formula	symmetry	system	experiment	theory	remark	volume per atom [Å^3/atom]
hexagonal Fe$_{2}$GaSi	No. 187	-	-	MACE-MPA-0 (machine-learned potential)	-	14.0
tetragonal MoO$_{7}$Sr$_{3}$Ti	No. 107	-	-	DFT (PBEsol)	-	13.0
rhombohedral silver antimony sulfide	No. 166	-	AgSbS2 (C2/c): volume = 23.17 Å³/atom (diffraction)	DFT (PBE)	-	21.5
tetragonal Al$_{2}$CoCu	No. 123	-	-	SevenNet-0 (machine-learned potential)	-	12.6
trigonal ordered AlP$_{0.5}$As$_{0.5}$	No. 156	+3% uniaxial strain along [0001]	-	GFN1-xTB (tight binding)	-	21.9
hexagonal MoS$_{2}$Se$_{2}$V	No. 187	-	-	PBE+D3(BJ)	-	18.0
trigonal CPbSiSn	No. 156	-	-	rVV10	-	21.7
rhombohedral F$_{2}$LuSe$_{2}$Y	No. 166	-	-	DFT (PBEsol)	-	20.1
orthorhombic ClCsI$_{2}$Pb	No. 47	at 4 GPa	-	DFT (PBE)	-	38.1
orthorhombic Al$_{3}$As$_{2}$GaPSb	No. 38	+3.6% biaxial strain in the (001) plane	-	GFN1-xTB (tight binding)	-	23.3
cubic niobium mononitride	No. 225	-	volume = 10.50 Å³/atom (diffraction)	SCAN	-	10.9
orthorhombic Ge$_{3}$PbSi$_{2}$	No. 21	-	-	PET-OMAD-S (machine-learned potential)	-	24.2
YH2F	P4/mmm	-	-	PET-MAD-S 1.6 (machine-learned potential)	-	19.6
SnPt3SSe7	Pm	-	-	PBE+D3(BJ)	-	20.9
orthorhombic GeHfSiZr	No. 25	-	-	DFT (PBE)	-	18.6
tetragonal Li$_{2}$NbO$_{6}$Ta	No. 83	at 20 GPa	-	DFT (PBE)	-	10.4
orthorhombic Al$_{4}$MoTi	No. 38	+1% biaxial strain in the (010) plane	-	EAM (force field)	doubtful: it relaxed to a cell whose proportions differ from the given one's by over 8%	17.3
hexagonal BiNa$_{6}$P	No. 187	-	-	DFT (PBE)	-	27.6
trigonal ordered In$_{0.25}$Al$_{0.75}$N	No. 156	at 2 GPa	-	DFT (PBEsol)	-	11.5
K2ClBr	R-3m	-	-	r²SCAN+D3(BJ)	-	32.6
trigonal platinum monogermanide	No. 164	-	PtGe (Pnma): volume = 16.14 Å³/atom (diffraction)	DFT (PBEsol)	-	19.6
antifluorite Na2S	Fm-3m	-	volume = 23.39 Å³/atom (diffraction)	RPBE	-	25.2
LiInS2	P3m1	-	LiInS2 (Pna21): volume = 22.43 Å³/atom (diffraction)	PBE+D3(BJ)	-	22.2
monoclinic S$_{5}$Ta$_{2}$	No. 10	at 3 GPa	-	r²SCAN+rVV10	-	23.4
cubic FeTe$_{3}$Y	No. 221	-	-	DFT-LDA	doubtful	24.9
tetragonal NbO$_{4}$Zr	No. 115	-	-	DFT (PBEsol)	-	10.7
monoclinic GeO$_{8}$Si$_{2}$Sn	No. 6	+1.5% biaxial strain in the (001) plane	-	DFT (PBEsol)	-	9.4
Nb4CN3	P-3m1	+1.5% uniaxial strain along [0001]	-	DFT (PBEsol)	-	10.8
monoclinic MgN$_{4}$Si$_{2}$Zn	No. 7	+2.4% uniaxial strain along [010]	-	PET-OMat-S (machine-learned potential)	-	10.8
rhombohedral ordered Cd$_{0.5}$Hg$_{0.5}$Te	No. 160	-	-	PW91	-	36.5
Al3Ga3WO12	R3	-	-	DFT (PBEsol)	-	9.6
hexagonal O$_{2}$PbSb	No. 194	-	-	DFT (PBE)	-	19.5